{"compound": "InV3", "space_group": "P4/mmm", "system": "lattice fixed to that of Nb3In", "method": "DFT (PBEsol)", "ΘD (elastic) [K]": 288.9}
{"compound": "AgNiPt5", "space_group": "R3m", "method": "DFT (PBEsol)", "cell volume per atom [A^3/atom]": 14.7}
{"compound": "CsCuF3", "space_group": "P4/mbm", "method": "hybrid DFT (HSE06)", "lattice parameter a [Å]": 6.563, "unit cell dimension c [Å]": 3.969, "density ρ [g/cc]": 4.923, "mean nearest-neighbor separation [Å]": 2.128}
{"compound": "ordered WTe0.75Se1.25", "space_group": "Cm", "method": "rev-vdW-DF2", "cell volume per atom [A^3/atom]": 22.5}
{"compound": "A-La2O3", "system": "shear strain of +4.5% between the [1-100] and [0001] directions", "method": "r2SCAN+SOC", "calculated smallest direct gap [eV]": 4.327, "observed": "La2O3 (C-form, Ia-3): optical gap = 5.6 eV (film, onset of strong absorption, UV absorption edge)"}
{"compound": "MnNi4Pt3", "space_group": "P4/mmm", "method": "DFT (r2SCAN)", "remark": "not the ground state; doubtful", "cell volume per atom [A^3/atom]": 12.9}
{"compound": "C4Ti2VZr", "space_group": "C2/m", "system": "(001) plane strained biaxially by -1.2%", "method": "PET-MAD-S 1.6 (machine-learned potential)", "cell volume per atom [A^3/atom]": 10.5}
{"compound": "Au5Pd", "space_group": "C2/m", "method": "DFT (PBEsol)", "formation enthalpy [eV/atom]": -0.05}
{"compound": "Cd2HgPbSe4", "space_group": "Ama2", "method": "hybrid DFT (HSE06)", "calculated energy band gap [eV]": 1.24}
{"compound": "rhombohedral Al4C3", "method": "DFT (r2SCAN)", "lattice parameter a [Å]": 3.334, "unit cell dimension c [Å]": 24.92, "density ρ [g/cc]": 2.988, "mean nearest-neighbor separation [Å]": 1.961, "observed": "a = 3.32, c = 24.95 Å (D7_1), density = 2.95 g/cm³ (hexagonal, 298 K)"}
{"compound": "AlCuSe2", "space_group": "P63/mmc", "method": "DFT (PBEsol)", "cell volume per atom [A^3/atom]": 21.7, "observed": "AlCuSe2 (I-42d): volume = 21.54 Å³/atom (diffraction)"}
{"compound": "CaGe4LaRu4", "space_group": "P4/mmm", "method": "optB86b-vdW+SOC", "DOS near EF (about ±0.2 eV) [states/eV per atom]": 0.505}
{"compound": "CClP", "space_group": "I4mm", "method": "AFQMC", "cohesive energy (E_coh) [eV/atom]": 3.426}
{"compound": "CO2-III", "space_group": "Cmce", "system": "(010) plane strained biaxially by +2.25%", "method": "PET-MAD-S 1.6+D3(BJ) (machine-learned potential)", "remark": "without LO-TO splitting", "highest Γ-point phonon frequency [cm^-1]": 2303, "observed": "CO2 (alpha-CO2 (cubic), Pa-3): highest zone-centre phonon = 2344 cm⁻¹ (film, 65 K, infrared transmission spectroscopy)"}
{"compound": "Co2FeNi2Pt", "space_group": "Cm", "method": "PBEsol+DMFT", "largest lasting magnetic moment of any d shell in the paramagnetic regime [Bohr magnetons]": 2.515, "largest instantaneous d-shell magnetic moment [Bohr magnetons]": 2.755}
{"compound": "D022 InPd3", "system": "under uniaxial strain of +3% in the [100] direction, other dimensions fixed", "method": "TASK", "DOS near EF (about ±0.2 eV) [states/eV per atom]": 0.342, "mean magnitude of the group velocity on the Fermi surface [10⁵ m/s]": 7.586}
{"compound": "Al2Co2Ni", "space_group": "R3m", "method": "HSE12", "remark": "doubtful", "cell volume per atom [A^3/atom]": 12.5}
{"compound": "HfO4Pt", "space_group": "Cmmm", "system": "initialized in the P2/m phase", "method": "HSE06+D3", "calculated energy band gap [eV]": 2.21}
{"compound": "Mg6SSe2Te3", "space_group": "Pm", "method": "PET-OMAD-S (machine-learned potential)", "minimum optical phonon frequency ω_min at the Γ point (imaginary modes negative) [cm^-1]": 34.26}
{"compound": "C6Pb3Si", "space_group": "R3m", "method": "BEEF-vdW", "formation enthalpy [eV/atom]": 1.49}
{"compound": "AsC2Hf4Se", "space_group": "P-6m2", "system": "(0001) plane strained biaxially by -0.75%", "method": "DFT-LDA", "DOS near EF (about ±0.2 eV) [states/eV per atom]": 0.319}
{"compound": "IrPt3Si4Zr2", "space_group": "P-4m2", "method": "PET-OMat-S (machine-learned potential)", "cell volume per atom [A^3/atom]": 16.2}
{"compound": "ordered Cd0.2Hg0.8Se0.6S0.2Te0.2", "space_group": "C2221", "system": "(010) plane strained biaxially by -2%", "method": "vdW-DF3-opt1", "calculated energy band gap [eV]": 0.00}
{"compound": "FeIO", "space_group": "P2/c", "method": "rVV10", "magnetization M [μB per atom]": 0.00}
{"compound": "AgAl4Co2Ir", "space_group": "R-3m", "method": "HISS", "DOS near EF (about ±0.2 eV) [states/eV per atom]": 0.473}
{"compound": "WPt4", "space_group": "I4/m", "method": "DFT (PBEsol)", "remark": "without LO-TO splitting", "highest Γ-point phonon frequency [cm^-1]": 179}
{"compound": "Ag8Ge", "space_group": "I4/mmm", "system": "on the lattice of Pd8Ge", "method": "DFT (r2SCAN)", "elastic stiffness constant C33 [GPa]": 256.6, "elastic stiffness constant C44 [GPa]": 79.61, "Poisson's ratio from the Hill-averaged bulk and shear moduli": 0.398, "isotropic aggregate VP [km s⁻¹]": 4.979, "isotropic aggregate VS [km s⁻¹]": 2.051, "ΘD (elastic) [K]": 281.4}
{"compound": "GePb3Se4", "space_group": "R-3m", "method": "GFN1-xTB (tight binding)", "B0 [GPa]": 97}
{"compound": "ordered GaP0.25As0.25Sb0.5", "space_group": "Cm", "method": "DFT (PBEsol)", "cell volume per atom [A^3/atom]": 24.9}
{"compound": "Pt7W", "space_group": "I4/mmm", "method": "EAM (force field)", "polycrystalline shear modulus in the Voigt-Reuss-Hill approximation [GPa]": 47.23, "Hill Young's modulus EH [GPa]": 133.0, "elastic stiffness constant C11 [GPa]": 281.8, "elastic stiffness constant C12 [GPa]": 217.8, "elastic stiffness constant C13 [GPa]": 223.0, "elastic stiffness constant C33 [GPa]": 283.9}
{"compound": "MoOs3", "space_group": "Pmmn", "method": "r2SCAN+rVV10", "DOS near EF (about ±0.2 eV) [states/eV per atom]": 0.753}
{"compound": "TaNb4Ru5", "space_group": "P2/m", "system": "+1.6% uniaxial strain along [001]", "method": "PET-OMat-S (machine-learned potential)", "elastic strain energy [meV atom⁻¹]": 2.591, "uniaxial stress (tension positive) [GPa]": 3.235}